AM05 gives VNbO4 [P21] (spins ferromagnetic) (remark: doubtful) a volume of 10.9 Å³ per atom.

PBEsol predicts that Ni2Fe [I4/mmm, #139] has a volume of 10.6 Å³ per atom.

MACE-MPA-0 (machine-learned potential) predicts that ThIrAl [P-62m] has a volume of 20.8 Å³ per atom.

Measurements on PbAu2 (Fd-3m) find a volume of 20.75 Å³/atom (diffraction). SevenNet-0 (machine-learned potential) predicts that cubic Laves phase PbAu2 has a volume of 22.3 Å³ per atom.